Simulation summary

Task: estimate the r2SCAN result for silver gallium disulfide (space group Fd-3m).
Answer: bulk modulus 90 GPa
When AgGaS2 (chalcopyrite, I-42d) is measured, the bulk modulus is 67 GPa.

Task: estimate the r²SCAN+U result for copper(II) metasilicate (space group P2₁/m).
Answer: bulk modulus 75 GPa

Q: What does r²SCAN+U+rVV10 give for CaCu₄O₆ (space group P-1)?
A: The bulk modulus is 78 GPa.

Q: What does PBEsol give for TiNbMn₄ (space group P6₃mc)?
A: The bulk modulus is 254 GPa.

Task: estimate the r²SCAN+U result for MnVBO₄ (space group Pnma).
Answer: bulk modulus 165 GPa

Q: What does r²SCAN+U give for FeCrO4 (space group I41md)?
A: The bulk modulus is 219 GPa.

Task: estimate the r²SCAN+rVV10 result for carbon monoxide (space group Pnma).
Answer: bulk modulus 4 GPa
Experimentally, CO (P63/mmc) has a bulk modulus of 1.338 GPa (single crystal, 67.6 K, adiabatic).

Q: What does r²SCAN+U give for NiMnTi₂O₆ (space group R3)?
A: The bulk modulus is 182 GPa.

Task: estimate the r2SCAN result for Sc3Hf4N8 (space group C2/m).
Answer: bulk modulus 221 GPa

Q: What does r2SCAN give for Co₂CuAl₃ (space group P-3m1)?
A: The bulk modulus is 159 GPa.

Task: estimate the r²SCAN+U result for ZnNi2O4 (space group I41/amd).
Answer: bulk modulus 182 GPa

Task: estimate the r²SCAN+rVV10 result for LiAg₃Hg₂Ge₂Te₈ (space group P-4).
Answer: bulk modulus 41 GPa

Q: What does r2SCAN give for Mn2BiAs (space group Pnma)?
A: The bulk modulus is 51 GPa.

Task: estimate the r²SCAN+U result for Sr3Cr2O7 (space group I4/mmm).
Answer: bulk modulus 151 GPa

Task: estimate the r²SCAN+rVV10 result for Ga₃MoO₆ (space group P-3m1).
Answer: bulk modulus 211 GPa

Q: What does r²SCAN+U give for YMoO₃ (space group Pnma)?
A: The bulk modulus is 186 GPa.

Q: What does r2SCAN give for BeP₂S₆ (space group I-42d)?
A: The bulk modulus is 30 GPa.

Q: What does r2SCAN give for MnFe₃B₈ (space group Pm)?
A: The bulk modulus is 322 GPa.

Q: What does r2SCAN give for Mn₂FeF₆ (space group P4₂/mnm)?
A: The bulk modulus is 103 GPa.

Task: estimate the r2SCAN result for Mn3Ni4Ga (space group P4/mmm).
Answer: bulk modulus 155 GPa

Q: What does r2SCAN give for FeGeO₃(OH) (space group Cc)?
A: The bulk modulus is 176 GPa.

Task: estimate the r2SCAN result for spinel Ti₂SiN₄.
Answer: bulk modulus 275 GPa

Task: estimate the r2SCAN result for KNbSe₂ (space group P6₃/mmc).
Answer: bulk modulus 64 GPa

Q: What does r2SCAN give for 3C-carborundum?
A: The bulk modulus is 227 GPa.
When it is measured, the bulk modulus is 210 GPa (β (cubic)).